Calculated properties

TiVC(110) [I41md], 4.3 Å film
functional: mBEEF
density of states N(E) averaged over approximately EF ± 0.2 eV: 0.625 states/eV per atom

Zr2RuOsFe2Sn2 [P-42m]
functional: OFR2
density of states N(E) averaged over approximately EF ± 0.4 eV: 0.319 states/eV per atom

CaPb4S5 [Immm]
functional: PET-OMat-S (machine-learned potential)
V/N: 26.4 Å3/atom

β-MgMoO4 [C2/m], W substituting for Mo (site 2 of 2), 1 in 4
functional: DD-RSH-CAM
theoretical largest spacing between adjacent energy levels near the Fermi level: 7.527 eV
theoretical HOMO-LUMO gap: 7.527 eV
expt.: MgMoO4 (C2/m): optical gap 4.97 eV (the energy at which the edge's Urbach tails converge, from 100 to 500 K, by optical absorption, on a single crystal)

Magnéli phase Ti5O9, C replacing O (C_O) (site 8 of 9), 1 in 18
functional: r2SCAN+D3(BJ)
density of states N(E) averaged over approximately EF ± 0.4 eV: 0.406 states/eV per atom
DOS spin polarization near EF: 44.83 %
net spin magnetisation per cell: 1.991 μB
largest single-site spin moment (m_max): 0.254 μB

BP [P42/mnm]
functional: DFT-PBEsol
V/N: 12.2 Å3/atom
expt.: BP (F-43m): volume 11.77 Å³/atom (diffraction)

BaRhIn2, (001) slab, about 8 Å thick, with Ga for the outermost In
functional: DFT-PBEsol
density of states N(E) averaged over approximately EF ± 0.2 eV: 0.401 states/eV per atom

Zr2Sn2PtS10 [P-3m1], Sc replacing Zr (Sc_Zr), 1 in 6
functional: HSE06+D3(BJ)
theoretical largest spacing between adjacent energy levels near the Fermi level: 0.821 eV
theoretical HOMO-LUMO gap: 0.000 eV

ordered GaP0.6As0.4 [Imm2]
functional: DFT-r2SCAN
remark: doubtful
electron effective mass: 0.19 m_0

CoNi2Au3Sn6 [C2/m], (100) surface, 12.7 Å film
functional: DFT-HSE06
density of states N(E) averaged over approximately EF ± 0.2 eV: 0.434 states/eV per atom

Hf6RuIn2 [P-62m], neutral Ru-on-Hf antisite (Ru_Hf) (13-fold site), 27-atom cell
functional: DFT-r2SCAN
density of states N(E) averaged over approximately EF ± 0.4 eV: 0.839 states/eV per atom

PdNi3GeSi [P3m1]
functional: r2SCAN+rVV10
density of states N(E) averaged over approximately EF ± 0.4 eV: 0.480 states/eV per atom

GaAlAsSb(110) [Pmc21], 14.4 Å film
functional: DFT-HSE06
theoretical band gap: 1.47 eV

Ag4Cu3Ni2 [C2/m]
functional: DFT-PBEsol
formation energy per atom: 0.10 eV/atom

Mn3FeAu8Zn4 [Pm-3m]
functional: MACE-MPA-0 (machine-learned potential)
bulk elastic modulus: 122 GPa

Hf2ZrTaS8 [C2/m], free-standing 2D crystal, 2 layers
functional: rVV10
work function: 5.39 eV